DFT results

PBEsol gives a slab model of the (10-10) surface of AuCuSb2 (~11 Å thick, outermost Sb replaced by Ag) (remark: doubtful) an electronic DOS in a window of about ±0.2 eV centered on the Fermi energy of 0.361 states/eV per atom.
PBE gives the NiFe(11-20) surface in R-3m (d_slab = 7.4 Å) an electronic DOS in a window of about ±0.2 eV centered on the Fermi energy of 1.030 states/eV per atom, a spin polarization ratio near the Fermi energy of -67.45 % and a largest on-site spin moment of 2.917 Bohr magnetons.
PET-OMat-S (machine-learned potential) gives the (010) surface of HfZrO4 in Pmmn (7.1 Å film) a surface energy σ of 0.94 J/m2.
PBEsol gives a neutral V_N center (site 2 of 3) in TaNb4N5 in P-6m2 (40-atom simulation cell) an electronic DOS in a window of about ±0.4 eV centered on the Fermi energy of 0.244 states/eV per atom.
PBE+D3(BJ) predicts that NbSe2 in P63/mmc has an electronic DOS in a window of about ±0.4 eV centered on the Fermi energy of 0.591 states/eV per atom.
PET-OMat-S (machine-learned potential) predicts that the ε-Au3In(100) surface (d_slab = 7.1 Å) has a surface energy σ of 0.54 J/m2.
HSE06 gives the zinc-blende InSb(110) surface (d_slab = 11.6 Å) a conduction band minimum below the vacuum level of 3.70 eV. Measurements on it find an electron affinity of 4.59 eV (single crystal, (110) face, photoelectric threshold minus gap).
LDA gives the Cu3Zn(11-20) surface in R-3m (d_slab = 3.8 Å) a work function of 4.37 eV.
r2SCAN+D3(BJ) gives TaWS4 in Pm an average layer-to-layer distance of 6.060 Å.
WC gives a neutral Sb vacancy (next to 6 Te) in a sheet of Sb2SeTe2 (35-atom cell, from the pure elements) (remark: doubtful: it includes the strain energy of another functional's geometry) a formation energy E_f of 1.88 eV.
PBE+D3 gives In4AlP3Sb2 in Cm a theoretical band gap of 0.00 eV.
rev-vdW-DF2 predicts that a 2D slab of 2H-WTe2 (layer count 1) has a mean nearest-neighbour (NN) spacing of 2.734 Å, a thickness d from the bottommost to the topmost atom of 3.641 Å and a unit cell dimension a of 3.533 Å.
r2SCAN predicts that a B_C center (site 2 of 6) in NbW2Mo3C6 in P3m1 (5.56% B substitution) has an electronic DOS in a window of about ±0.4 eV centered on the Fermi energy of 0.313 states/eV per atom.
PBE0@PBE predicts that the (010) surface of orthorhombic BaCl2 in Pnma (7.0 Å film) has a theoretical min. direct gap of 7.288 eV.
HSE03 gives GeSb2S2Te2 in R3m a theoretical min. direct gap of 1.063 eV.
r2SCAN gives an As_S center (site 3 of 3) in Lu4S5O in C2 (20% As substitution) a theoretical largest energy gap near the Fermi level of 0.950 eV and a theoretical HOMO-LUMO gap of 0.405 eV.
PBEsol predicts that O3-type NaCrS2 in R-3m has a largest on-site spin moment of 2.703 Bohr magnetons. Experimentally, NaCrS2 (R-3m) has an ordered moment of 3 μB (O3-type layered, rhombohedral, for Cr, quoted experimental value).
AM05 predicts that the ZrTa2C3(001) surface in Immm (d_slab = 9.6 Å) has an electronic DOS in a window of about ±0.2 eV centered on the Fermi energy of 0.338 states/eV per atom.
PBEsol predicts that the KCo2SbAs(100) surface in I4mm (d_slab = 3.8 Å) has a mean nearest-neighbour (NN) spacing of 2.522 Å, a slab thickness d between the centres of the outermost atoms of 3.081 Å and a shortest interatomic distance of 2.231 Å.
PBEsol gives the ScHfSi(10-10) surface in P63/mmc (d_slab = 12.1 Å) a mean nearest-neighbour (NN) spacing of 2.749 Å, a slab thickness d between the centres of the outermost atoms of 11.27 Å and a shortest interatomic distance of 2.639 Å.
LDA predicts that a slab model of the (110) surface of InP (~12 Å thick, outermost P replaced by As) has a mean nearest-neighbour (NN) spacing of 2.518 Å, a thickness d from the bottommost to the topmost atom of 11.07 Å and a substituent–host NN distance in the slab of 2.565 Å.
PBEsol predicts that the CoNiAl2(100) surface in P21 (d_slab = 13.7 Å) has a work function of 4.62 eV.
PET-OMat-S (machine-learned potential) predicts that the ZnSnN2(11-20) surface in R3m (d_slab = 5.1 Å) has a surface energy σ of 1.27 J/m2.
PBEsol gives Ba2Sr2Zr2SnPbO12 in P-4m2 a calculated density of 6.616 g/cm³, a mean nearest-neighbour (NN) spacing of 2.232 Å, a unit cell dimension a of 5.875 Å, a c-axis length of 8.365 Å, a mean bond length at the Sn site for 6-fold coordination of 2.058 Å and a mean bond length at the Pb site for 6-fold coordination of 2.124 Å.